First-principles data

PBE predicts that In2GeHfO7 in #8 (remark: doubtful) has a hole eff. mass (directional harmonic avg.) of 3.745 m₀. PET-OMAD-S+D3(BJ) (machine-learned potential) gives InGaAl2N4 in #8 (-0.8% biaxial strain in the (001) plane) an E_strained − E_unstrained of 1.471 meV/atom and an average in-plane normal stress (+ tensile, − compressive) of -2.538 GPa. SevenNet-0 (machine-learned potential) predicts that HfSnSiGeO8 in #119 has a volume per atom of 12 Å³/atom. SevenNet-0 (machine-learned potential) predicts that CdHgZnS3 in #156 has a lowest ω_opt(Γ) (< 0 if imaginary) of 31.24 cm⁻¹. SevenNet-l3i5 (machine-learned potential) predicts that Cd3MgSn2O8 in Pm (-1% biaxial strain in the (100) plane) has a volume per atom of 13 Å³/atom. PBE gives a 2D sheet of YZrCl2 (+1.2% biaxial strain in its plane) a lowest ω_opt(Γ) (< 0 if imaginary) of 74.74 cm⁻¹. HSE06@PBE predicts that cubic potassium niobate has a calculated energy gap of 3.4 eV. PBE predicts that NbWO4 in #65 (-0.8% uniaxial strain along [100]) has an E_strained − E_unstrained of 1.331 meV/atom and a uniaxial tensile stress (negative in compression) of -4.480 GPa. vdW-DF predicts that PbHfN2 in #129 has a calculated minimum vertical band gap of 0.872 eV. PBE predicts that rock-salt lanthanum monoselenide has a volume per atom of 29 Å³/atom. As measured, it has a volume of 27.60 Å³/atom (diffraction). LDA gives Ti3MoSi3Ge in #25 (-1.2% biaxial strain in the (001) plane) a DOS within ~0.2 eV of EF of 0.639 states/eV per atom. CHGNet 0.3.0 (machine-learned potential) gives hexagonal tungsten carbide (on the lattice of WN) an incompressibility of 356 GPa. As measured, unstrained WC (WC type, P-6m2) has a bulk modulus of 384 GPa.